First-principles data

TaNbW2 [P2/m] was studied in MACE-MPA-0 (machine-learned potential), where its energy of formation equals -0.1 eV per atom.
Within PET-OMat-S (machine-learned potential), CoS2Se2V2 [Cm] ((001)-plane biaxial strain: +1%, cell clamped out of plane) is found to have an energy relative to the unstrained cell of 1.747 meV/atom and a mean in-plane stress, positive in tension of 1.696 GPa.
FePd2Pt [Pmmm] was studied in AM05 (remark: doubtful: it includes the strain energy of another functional's geometry), where its energy of formation equals -0.1 eV per atom.
In2O [Pn-3m] was studied in revPBE, where its density of states within about 0.2 eV of the Fermi level equals 0.617 states/eV per atom.
C2GeSi [P63mc] was studied in PET-MAD-S 1.6 (machine-learned potential), where its volume equals 11 Å³ per atom.
Within LDA, Co2NiPt3 [C2/m] (under biaxial strain of -1.5% in the (001) plane) is found to have a density of states within about 0.2 eV of the Fermi level of 1.119 states/eV per atom, a spin polarisation near the Fermi level of -58.47 % and a largest spin moment on one atom of 1.821 μB.
Within PBE, Pd [Fm-3m] is found to have a volume of 15 Å³ per atom. In the lab, it shows a volume of 14.71 Å³/atom (diffraction).
AlCu2InO4 [Imm2] was studied in SevenNet-l3i5+D3(BJ) (machine-learned potential), where its volume equals 12 Å³ per atom.
GeIrPd [P4/nmm] was studied in PBEsol, where its lattice constant a equals 3.837 Å, its lattice constant c equals 6.276 Å, its density equals 13.35 g/cm³ and its mean distance to the nearest neighbour equals 2.418 Å.
AgAu3O2 [R-3m] was studied in PBEsol, where its lowest optical phonon at the zone centre (negative if imaginary) equals 60.49 cm⁻¹.
Ti3GeO8 [Cmmm] (-1.2% biaxial strain in the (010) plane) was studied in rigid-ion Morse (force field), where its energy relative to the unstrained cell equals 5.326 meV/atom and its mean in-plane stress, positive in tension equals -7.134 GPa.
BCrO3 [R-3c] (ferromagnetic (0001) sheets with alternating magnetization) was studied in PBEsol, where its net moment equals 0.0 μB per atom.